When orthorhombic ordered NaBa0.5Ca0.5Ta2O6 in Immm, #71 is calculated with PBEsol, the ΔE_f is -2.85 eV/atom.

We ran harmonic phonons in HSE06 (as a correction to r²SCAN's) on cubic hafnium vanadate in Pa-3, #205 (element: V) and found that its minimum Γ-point optical mode frequency with the HSE06 hybrid functional (imaginary modes negative) is 51 cm^-1, its highest Γ-point phonon frequency without LO-TO splitting (HSE06) is 1078 cm^-1, its minimum phonon frequency over cell-doubling q-points from HSE06 (negative values denote imaginary frequencies) is 38 cm^-1, its minimum phonon frequency ω_min from the HSE06 hybrid functional (negative if imaginary, otherwise 0) is 0 cm^-1, its maximum phonon frequency (HSE06) is 1080 cm^-1 and its average phonon frequency (HSE06) is 396 cm^-1.

When zinc-blende gallium monophosphide in F-43m, #216 is calculated with r²SCAN with the gap of HSE06, with independent particles, the largest principal refractive index at 1550 nm is 2.99.

When triclinic Ni11Ge2O16 in P-1, #2 (temperature: 300) is calculated with HSE06 (remark: without scattering by spins, k-mesh untested), the lattice contribution to the thermal conductivity at 300 K, maximum over all directions (Boltzmann transport, HSE06) is 15.49 W/mK, the average isotopically pure lattice thermal conductivity at 300 K (BTE, HSE06) is 14.32 W/mK, the κ_ph(300 K) along a from HSE06 Boltzmann transport calculations is 14.53 W/mK, the phononic thermal conductivity κ_ph parallel to the crystallographic b axis at 300 K from the BTE at the HSE06 level is 14.05 W/mK and the κ_L,c (300 K, BTE, HSE06) is 14.47 W/mK.

We ran PBEsol on orthorhombic W2MoReC4 in Amm2, #38 and found that its volume is 10.1 Å^3/atom.

When the (10-14) face of rhombohedral LaScTe2 in R-3m, #166 is calculated with r2SCAN, the workfunction is 3.05 eV.

When the (11-22) face of hexagonal Mo2Zn3Ga in P6_3/mmc, #194 is calculated with r2SCAN, the workfunction is 4.53 eV.

When rhombohedral RbGeF3 in R3m, #160 is calculated with r2SCAN, the crystal density is 3.61 g/cm³ and the cohesive energy per atom is 4.03 eV/atom.

We ran r2SCAN on orthorhombic Ni3Sc12N12H2 in Immm, #71 and found that its net magnetic moment μ is 0.00 Bohr magnetons per atom.

When Lu5Zr2TiN8 in C2/m (wavelength: 555, thickness: 200) is calculated with PBEsol, the CIELAB red–green component is -10, the CIELAB yellow-blue coordinate b* is -5, the C*_ab is 11, the solar absorptance of a flat surface is 50 %, the visible light transmittance of a film 200 nm thick is 2 % and the hyperbolic bandwidth is 0.00 eV.

When the (211) face of cubic Ru3OsSi4 in Im-3m, #229 is calculated with r2SCAN, the workfunction is 4.81 eV.

We ran r2SCAN on trigonal La3Al2I4 in P3m1, #156 and found that its theoretical E_gap is 0.00 eV.

We ran r2SCAN on the (10-11) surface of TaMoNiBe3 in R3m (no spin) and found that its specific surface energy is 2.89 J/m2.

When hexagonal W5B4C3 in P-6m2, #187 is calculated with r2SCAN, the theoretical E_gap is 0.00 eV.

When cubic LiTiPtIn in F-43m, #216 (temperature: 600, bands: hse06, carriers: holes, doping: 19) is calculated with r²SCAN's bands fitted to HSE06's (with spin-orbit coupling), the input bandgap (HSE06+SOC) is 1.38 eV.

When the (100) surface of Ca2BiNbO6 in P21/c is calculated with r2SCAN, the specific surface energy is 0.82 J/m2.

We ran r²SCAN+D4 on tetragonal HfTiTe in P4/nmm, #129 and found that its crystal density is 8.39 g/cm³ and its electronic density of states at the Fermi level N(E_F) is 0.418 per eV per atom.

We ran r2SCAN on orthorhombic BaRu3O6 in Cmcm, #63 and found that its crystal density is 6.18 g/cm³, its energy relative to competing phases is 96 meV per atom and its cohesive energy per atom is 5.26 eV/atom.

When hexagonal Zr3Nb2Si3O in P6_3/mcm, #193 is calculated with r²SCAN, with independent particles, the imaginary refractive index k of the film at 193 nm is 2.15, the refractive index n of the film at 193 nm is 2.11 and the thickness needed to block 193 nm light to OD 3 is 49 nm.

When tetragonal Mg2ZnO3 in I4/mmm, #139 is calculated with r2SCAN, the volume is 9.4 Å^3/atom.

We ran r2SCAN on SnAs in P63/mmc and found that its theoretical E_gap is 0.00 eV.

When orthorhombic CaLa2Bi2HfO4 in Amm2, #38 is calculated with r2SCAN, the net magnetic moment μ is 0.00 Bohr magnetons per atom.

We ran HSEsol on Sn2O3 in R-3 and found that its net magnetic moment μ is 0.00 Bohr magnetons per atom.

When cubic Sr2Pb in Fm-3m, #225 (temperature: 300) is calculated with r2SCAN, the c-axis lattice thermal conductivity at 300 K from the Boltzmann transport equation with r2SCAN is 2.79 W/mK.

We ran r2SCAN on trigonal lithium vanadium disulfide (LiVS2) in P31m, #157 (remark: the magnetic order is undecided) and found that its net magnetic moment μ is 0.50 Bohr magnetons per atom.

When cubic argentous fluoride (AgF) in Pm-3m, #221 is calculated with r²SCAN+rVV10, the volume is 12.9 Å^3/atom. As measured, AgF (Fm-3m) has a volume of 14.89 Å³/atom (diffraction).

When cubic trimagnesium dinitride (Mg3N2) in Ia-3, #206 (temperature: 300) is calculated with Boltzmann equation in r²SCAN, the mean phonon thermal conductivity at 300 K calculated with the r2SCAN functional is 14.5 W/mK, the lattice thermal conductivity along the least conductive direction at 300 K (BTE, r2SCAN) is 14.47 W/mK, the max/min LTC anisotropy at 300 K (DFT-r2SCAN + BTE) is 1.00, the ⟨Γ/ω⟩ (phonon BTE, r2SCAN, 300 K) is 1.07 % and the relative coherence contribution to the lattice thermal conductivity at 300 K (BTE, r2SCAN) is 7.19 %.

When trigonal Ca2H2O in P-3m1, #164 is calculated with HSE06, the theoretical lowest direct bandgap is 5.02 eV, the crystal density is 2.49 g/cm³ and the energy relative to competing phases is 54 meV per atom.

We ran HSE06 on rhombohedral NaScS2 in R-3m, #166 and found that its theoretical E_gap is 2.74 eV.

When tetragonal MoSiO4 in I4_1/amd, #141 (nonmagnetic calculation) is calculated with r²SCAN+U, the crystal density is 4.95 g/cm³.

When the (331) face of fcc metallic silver is calculated with r2SCAN, the workfunction is 4.14 eV. Experimentally, Ag (Fm-3m) has a work function of 4.52 eV.

When Fe4B6O13 in Cc is calculated with r²SCAN+U (remark: without LO-TO splitting), the highest Γ-point phonon frequency is 1429 cm^-1.